Simulation summary

When Ti<sub>2</sub>PSe<sub>2</sub> (C2/m) is calculated with r2SCAN+D3(BJ), the mean density of states in a window of roughly ±0.4 eV centred on E<sub>F</sub> is 0.374 states/eV per atom.

We ran PET-MAD-S 1.6 (machine-learned potential) on Cu<sub>2</sub>InGaTe<sub>4</sub> (I-42m) (+1% isotropic strain within the (001) plane) (remark: without LO-TO splitting) and found that its highest Γ-point phonon frequency is 208 cm-1.

We ran SCAN+rVV10 on In5PAs3Sb (Imm2) and found that its V/N is 29 Å^3/atom.

We ran PET-MAD-S 1.6 (machine-learned potential) on ZrW<sub>2</sub>N<sub>3</sub> (R32) and found that its stiffness matrix element C44 is 171.4 GPa, its ν<sub>VRH</sub> is 0.245, its longitudinal sound speed in the polycrystalline material is 6.525 km/s, its polycrystalline shear wave velocity is 3.791 km/s and its Debye temperature (elastic) is 567.6 K.

We ran HSE06+D3(BJ) on WSSe (P-3m1) (-2.4% isotropic strain within the (0001) plane) and found that its calculated E<sub>g</sub>^dir is 2.513 eV. When WSSe (alloy, P63/mmc) is measured, the optical gap is 1.77 eV (1 layer, micro-photoluminescence peak).

We ran HSE06 on BeZn<sub>4</sub>S<sub>3</sub>Te<sub>2</sub> (R3m) (-1% isotropic strain within the (10-10) plane) (remark: without LO-TO splitting) and found that its highest Γ-point phonon frequency is 528 cm-1.

When Fr<sub>2</sub>BaSrF<sub>6</sub> (Fm-3m) (+1% isotropic strain within the (111) plane) is calculated with PBEsol, the V/N is 24 Å^3/atom.

We ran PET-OMat-S (machine-learned potential) on Sn<sub>2</sub>PbSi (I-42d) and found that its K<sub>0</sub> is 38 GPa.

When Ga4Al3PAs6 (R3m) (on the lattice of In4Al3PAs6) is calculated with HSE06, the calculated E<sub>g</sub>^dir is 0.866 eV.

We ran r2SCAN on In2Al2N3As (Pmm2) (remark: without LO-TO splitting) and found that its highest Γ-point phonon frequency is 612 cm-1.

When KNa<sub>2</sub>PO<sub>4</sub> (I-42m) is calculated with PET-OMAD-S (machine-learned potential), the stiffness matrix element C44 is 26.12 GPa, the ν<sub>VRH</sub> is 0.302, the longitudinal sound speed in the polycrystalline material is 5.338 km/s, the polycrystalline shear wave velocity is 2.844 km/s and the Debye temperature (elastic) is 392.3 K.

When HfV<sub>3</sub>Ga<sub>2</sub>C<sub>2</sub> (P3m1) is calculated with PBEsol, the V/N is 13 Å^3/atom.

When LiSr2NSe (P4/mmm) is calculated with MS2, the formation enthalpy is -1.2 eV per atom.

We ran r2SCAN on NaLuTe<sub>2</sub> (R-3m) and found that its calculated E<sub>g</sub>^dir is 2.740 eV.

We ran r2SCAN on Co6Zn3Sn2Pb (Immm) and found that its average distance from Pb to its 8 nearest neighbors is 2.630 Å.

When BeHg<sub>3</sub>Te<sub>4</sub> (P-43m) is calculated with AM05, the V/N is 31 Å^3/atom.

We ran PBEsol+SOC on Mn6SSe2Te3 (Pm) (remark: not the ground state) and found that its magnetic moment is 2.5 μB per atom.

When Au4Ga3 (I4/mmm) is calculated with r2SCAN, the calculated band-gap energy is 0.0 eV.

When CaSc2HfO6 (R-3) is calculated with PBEsol, the V/N is 14 Å^3/atom.

When KNa3H2O2Cl2 (Pm) is calculated with r2SCAN+D3(BJ) (remark: doubtful: it includes the strain energy of another functional's geometry), the mixing energy relative to K<sub>2</sub>HOCl and Na<sub>2</sub>HOCl in the P21/m structure is 19.48 meV per atom.

We ran r2SCAN on Sn<sub>2</sub>ClF<sub>5</sub> (I4mm) and found that its V/N is 22 Å^3/atom.

When ZnGePAs (Cc) is calculated with PET-OMat-S (machine-learned potential), the Voigt–Reuss–Hill shear modulus is 42.25 GPa, the modulus of elasticity (Hill average) is 104.2 GPa, the ν<sub>VRH</sub> is 0.234, the longitudinal sound speed in the polycrystalline material is 5.131 km/s, the polycrystalline shear wave velocity is 3.025 km/s and the Debye temperature (elastic) is 356.5 K.

When MgHgZn2S4 (R3m) is calculated with PBEsol, the V/N is 21 Å^3/atom.

When TiAu<sub>2</sub>Cu (P4mm) is calculated with HSE06 (remark: doubtful: it includes the strain energy of another functional's geometry), the formation enthalpy is -0.2 eV per atom.

We ran DD-r2SCANH on YFCl<sub>2</sub> (C2/c) and found that its calculated band-gap energy is 7.8 eV.

When MgTi<sub>2</sub>O<sub>4</sub> (Fd-3m) (+2% isotropic strain within the (110) plane) is calculated with r2SCAN, the V/N is 11 Å^3/atom.

We ran r2SCAN+SOC on TaHfVN3 (P-6) and found that its mean density of states in a window of roughly ±0.2 eV centred on E<sub>F</sub> is 0.318 states/eV per atom.

We ran r2SCAN on PtCoSi<sub>2</sub> (P2<sub>1</sub>) and found that its average distance from the Pt site to its 13 nearest neighbors is 2.696 Å.

We ran r2SCAN on SrCaPI (R3m) and found that its calculated E<sub>g</sub>^dir is 2.131 eV.

When Ga5AlP2As4 (R3) is calculated with SevenNet-0 (machine-learned potential), the K<sub>0</sub> is 67 GPa.

When HfTiMnNi (P4mm) (in the unit cell of HfTiMnRh) is calculated with MS-PBEl, the calculated band-gap energy is 0.0 eV.

When KAgF6 (R-3m) (at 6 GPa) is calculated with SCAN+rVV10, the V/N is 12 Å^3/atom.